Simulation summary

At the DFT-PBEsol level, W3VO8 [Pm] (on the lattice of Ti3VO8) shows a theoretical energy gap of 0.00 eV. According to DFT-PBEsol, ZrCu2Ni2In [P-4m2] has a theoretical energy gap of 0.00 eV. At the DFT-PBEsol level, the magnesium manganese selenide MgMnSe2 [P4/mmm, no. 123] (at 5 gigapascals) (remark: not the ground state) shows a theoretical energy gap of 0.00 eV. According to TPSS, HfZr2SiC4 [P3m1, no. 156] (at 10 gigapascals) has a theoretical energy gap of 0.64 eV. Experimentally, unstrained ZnSnO3 (R-3) has an optical gap of 3.7 eV (at an unstated temperature, by optical absorption). According to DFT-HSE06, ilmenite-type ZnSnO3 [R-3] (+0.75% shear strain between [11-20] and [0001]) has a theoretical energy gap of 3.29 eV. At the r2SCAN+D3(BJ) level, C22H24Te4 [P-1, no. 2] shows a theoretical energy gap of 1.07 eV. According to DFT-HSE06, the mercury zinc sulfide HgZnS2 [P6_3mc, no. 186] (at the lattice parameters of HgZnSe2) has a theoretical energy gap of 0.84 eV. At the GW (G0W0@r2SCAN) level, an atomically thin sheet of In2Si2P3Br3 (at the lattice parameters of Al2Si2P3Br3) shows a theoretical energy gap of 2.88 eV.